First-principles data

Task: estimate the PBEsol+D3(BJ) result for Ga2Pb in P-3m1.
Answer: formation energy from the elements 0.08 eV atom⁻¹

Task: estimate the PBEsol result for BaHf2O6Sr in Fm-3m.
Answer: compression modulus 176 GPa

Task: estimate the rev-vdW-DF2 result for NbS3SeTi in P3m1.
Answer: ρ_calc 4.424 g/cm3, average nearest-neighbour interatomic distance 2.477 Å, lattice parameter along the a axis 3.363 Å, c-axis length 24.22 Å and mean bond length between the Nb site and its 6 nearest neighbours 2.511 Å

Q: What does PBEsol give for Ba2TiNbS6 in P-3m1 (-1.6% uniaxial strain along [1-100])?
A: The E_strain is 1.542 meV per atom and the longitudinal stress in uniaxial tension (+) or compression (−) is -1.294 GPa.

Task: estimate the LDA result for BaCO3 in Pnma.
Answer: formation energy from the elements -2.55 eV atom⁻¹
Experimentally, it has a formation enthalpy of -1219 kJ/mol (witherite, 298 K).

Task: estimate the PBEsol+U result for CrFeO3 in R3c.
Answer: mean atomic volume 9.9 Å3/atom

Task: estimate the PBEsol result for Li5MoNAs2 in P4/mmm.
Answer: mean atomic volume 13.2 Å3/atom

Task: estimate the SevenNet-l3i5 (machine-learned potential) result for ordered Sn0.5Si0.5S2 in C2.
Answer: formation energy from the elements -0.42 eV atom⁻¹

Task: estimate the PBEsol result for BaCaZr2O6 in Fm-3m.
Answer: polycrystalline shear modulus in the Voigt-Reuss-Hill approximation 93.63 GPa, Young's modulus (Voigt–Reuss–Hill average) 236.2 GPa, c11 338.6 GPa, c12 78.30 GPa and c44 74.93 GPa

Task: estimate the LDA result for a freestanding sheet of S4SnZr.
Answer: VBM depth below vacuum 6.64 eV

Task: estimate the AM05 result for BaFe2S4 in I4/m (-0.5% uniaxial strain along [001]).
Answer: mean atomic volume 19.5 Å3/atom

Q: What does vdW-DF-cx give for CoFeO6Pb2 in Fm-3m (external pressure of 8 GPa)?
A: The density of electronic states g(E) within roughly 0.2 eV on either side of the Fermi level is 0.582 states/eV per atom, the spin polarization ratio near the Fermi energy is -9.67 % and the highest spin magnetic moment among all atomic sites is 2.467 Bohr magnetons.

Q: What does PBEsol give for ordered Cd0.5Zn0.5S in P3m1 (-3.6% [0001] uniaxial strain, lateral dimensions fixed)?
A: The εs is 9.0.

Task: estimate the SevenNet-l3i5 (machine-learned potential) result for PdSnTh in F-43m (at the lattice parameters of ThNiSn).
Answer: frequency of the lowest Γ-point optical mode (negative values denote imaginary frequencies) 110.4 cm^-1

Q: What does GFN1-xTB (tight binding) give for SnSi5C6 in Cm?
A: The hole effective mass (harmonic mean over directions) is 0.889 m_0, the polycrystalline shear modulus in the Voigt-Reuss-Hill approximation is 124.2 GPa and the Young's modulus (Voigt–Reuss–Hill average) is 307.9 GPa.

Q: What does PBE give for AsB2V5 in I4/mcm?
A: The magnetic moment is 0.00 μ_B/atom.

Q: What does LDA give for As2NiV in Pmn21 (+1.6% [100] uniaxial strain)?
A: The calculated band gap is 0.00 eV.

Q: What does LDA give for Ni2AgCu3 in Pm?
A: The formation energy from the elements is 0.09 eV atom⁻¹.

Q: What does PBEsol give for wurtzite zinc sulfide?
A: The polycrystalline shear modulus in the Voigt-Reuss-Hill approximation is 33.78 GPa, the Young's modulus (Voigt–Reuss–Hill average) is 88.65 GPa, the c11 is 126.4 GPa, the c12 is 59.89 GPa and the c13 is 46.74 GPa.
As measured, ZnS (P63mc) has a shear modulus of 33.3 GPa (single crystal), a Young's modulus of 87.3 GPa (single crystal), a C11 of 131.2 GPa, a C12 of 59 GPa (single crystal, ultrasonic) and a C13 of 50.9 GPa.

Task: estimate the r²SCAN result for Ga2B3P5 in Imm2 (-2.4% uniaxial strain along [001]).
Answer: conduction-band effective mass 0.30 m_0

Q: What does SevenNet-l3i5+D3(BJ) (machine-learned potential) give for potassium trisulfide in Cmc21?
A: The mean atomic volume is 26.2 Å3/atom.
Experiment gives it a volume of 27.08 Å³/atom (diffraction).

Q: What does HSE06@PBE give for H6Mg2Os in Fm-3m ((111)-plane biaxial strain: +2%, cell clamped out of plane)?
A: The calculated band gap is 4.55 eV.

Task: estimate the PBE+D3+SOC result for matlockite-type BrFSr (+1.8% shear, axes [001] and [110]).
Answer: hole effective mass (harmonic mean over directions) 1.118 m_0

Q: What does SevenNet-0 (machine-learned potential) give for C2N3Zr5 in C2/m (-0.75% [100] uniaxial strain)?
A: The mean atomic volume is 12.6 Å3/atom.

Task: estimate the PBE+D3(BJ) result for S2Te2VW in P-6m2.
Answer: magnetic moment 0.15 μ_B/atom

Task: estimate the PBE result for a sheet of W2S3Se (+1% biaxial strain in its plane).
Answer: conduction-band effective mass 0.32 m_0

Task: estimate the PBEsol result for Mn2AlSb in P21 (remark: doubtful: it includes the strain energy of another functional's geometry).
Answer: formation energy from the elements 0.03 eV atom⁻¹

Task: estimate the PBE result for Ba3In2O6 in I4/mmm ((100)-plane biaxial strain: -2.4%, cell clamped out of plane).
Answer: conduction-band effective mass 0.33 m_0

Q: What does HSE06 give for CrTaTe4 in Cmmm?
A: The highest spin magnetic moment among all atomic sites is 3.205 Bohr magnetons.

Task: estimate the PBE+D3(BJ) result for 3R-MoSSe.
Answer: lattice parameter along the a axis 3.216 Å, c-axis length 18.38 Å, ρ_calc 6.264 g/cm3 and average nearest-neighbour interatomic distance 2.444 Å

Q: What does CHGNet 0.3.0 (machine-learned potential) give for N3TaW2 in P-6m2?
A: The mean atomic volume is 10.6 Å3/atom.

Q: What does LDA give for CaHgOS in P63mc (remark: without LO-TO splitting)?
A: The highest Γ-point phonon frequency is 527 cm^-1.